Computed values

HfIn2Ga in I-4m2, No. 119 by HSE06 -> lowest q = 0 optical phonon frequency ν_opt (minus sign if imaginary) 57.84 cm^-1
CaMgBiCl in R-3m, No. 166 by r2SCAN+D3(BJ) -> formation enthalpy -1.47 eV/atom
CaGaSi in Pmmm, No. 47, using the SrGaSi cell parameters by PBEsol -> density of states N(E) averaged over approximately E_F ± 0.2 eV 0.390 states/eV per atom, ħω_p (directional average) 4.142 eV, direction-averaged ρλ 18.64 10⁻¹⁶ Ω m²
Cu2HgSnS4 in I-42m, No. 121, uniaxially strained by +1% along [110] by r2SCAN -> lowest q = 0 optical phonon frequency ν_opt (minus sign if imaginary) 43.90 cm^-1
Ta2Pd in P4/nmm, No. 129 by PBEsol -> B_0 217 GPa
Mg3ZnO4 in Cmmm by AM05 -> formation enthalpy -2.43 eV/atom
FePtAl2 in P4/mmm by MACE-MPA-0 (machine-learned potential) -> atomic volume 12.9 Å³/atom
AgZn2InO4 in I-42m, No. 121 by HISS -> calculated energy band gap 2.05 eV
Mg2Rh4ZnSi in P4/mmm, No. 123 by WC (remark: doubtful: it includes the strain energy of another functional's geometry) -> formation enthalpy -0.63 eV/atom
Sn7Si in R3m, +0.75% biaxial strain in the (11-20) plane by r2SCAN -> atomic volume 33.6 Å³/atom
TaV2MoO6 in R3, No. 146 by optB88-vdW+U (remark: doubtful: the run may have ended in a false, metastable or unconverged electronic or spin state) -> maximum site-projected spin moment 2.457 μ_B
BaScCuTe3 in Cmcm, No. 63 by PET-OMAD-S (machine-learned potential) (remark: without LO-TO splitting) -> highest-frequency Γ mode without LO–TO splitting 213 cm^-1
In4PAs3 in P-4m2, No. 115 by PET-OMat-S (machine-learned potential) -> formation enthalpy -0.23 eV/atom
MnFe2Ni in I4/mmm, No. 139 by MEAM (force field) -> atomic volume 11.8 Å³/atom
monoclinic Y2O3 in C2/m, No. 12, shear strain of +3.38% between the [100] and [010] directions by r2SCAN -> static ε_r 20.7; vs measured: unstrained Y2O3 (cubic, Ia-3): static permittivity = 15
CsSrInBr6 in P312, No. 149 by HSE06+BSE -> E_b^exc of the direct-exciton ground state 1.748 eV, first bright exciton energy E_X 2.732 eV
zinc-blende SiGe in F-43m, +1.5% uniaxial strain along [110] by r2SCAN -> lowest q = 0 optical phonon frequency ν_opt (minus sign if imaginary) 408.1 cm^-1, average lattice thermal conductivity at 300 K 122.8 W/(m·K), Tr(κ_L)/3 at 300 K with zero isotopic mass variance 186.2 W/(m·K)
K4H3Br in Pmmm, No. 47 by PBEsol -> Voigt–Reuss–Hill shear modulus 9.46 GPa, aggregate Young's modulus Y (VRH) 23.37 GPa, maximum zone-centre vibrational frequency of the computational cell 653.6 cm^-1, Poisson's ratio (Voigt–Reuss–Hill average) 0.235, longitudinal sound velocity v_l (polycrystalline) 3.817 km s⁻¹, transverse elastic wave velocity in the polycrystal 2.247 km s⁻¹
MgAgSe2O6 in C2/m, No. 12 by r2SCAN -> atomic volume 14.7 Å³/atom
LiIrTe2 in P-3m1, No. 164 by r2SCAN -> formation enthalpy -0.62 eV/atom
BaSnN2 in P4/nmm, No. 129 by HISS -> calculated minimum vertical band gap 1.643 eV
AgAlTe2 in Pmn2_1, No. 31 by PET-MAD-S 1.6 (machine-learned potential) -> atomic volume 31.1 Å³/atom; vs measured: AgAlTe2 (I-42d): volume = 29.31 Å³/atom (diffraction)
Ca2HgNP in P4/mmm, No. 123 by PBEsol -> atomic volume 19.4 Å³/atom
TiCuAl2 in P4/mmm by PBEsol -> θ_D from the mean sound velocity 556.5 K